Calculated properties

SevenNet-0 (machine-learned potential) predicts that a neutral Sb-on-Se antisite (next to 3 In and 3 Sb) in a sheet of InSbSe3 (35-atom cell, from the pure elements) has an energy of formation of 0.8 eV. PBE+D3(BJ) predicts that La3Sc2GaTe9 in P31m has a calculated energy band gap of 0.6 eV. LDA gives ordered W0.5Mo0.5S2 in Pmma a calculated smallest valence-to-conduction band gap at the same k-point of 1.386 eV. As measured, W0.5Mo0.5S2 (alloy, P63/mmc) has a smallest direct gap of 1.85 eV (photoluminescence). LDA gives a neutral W-on-Ge antisite in WGeSi in I4mm (27-atom supercell) a mean density of states in a window of roughly ±0.4 eV centred on E_F of 0.327 states/eV per atom.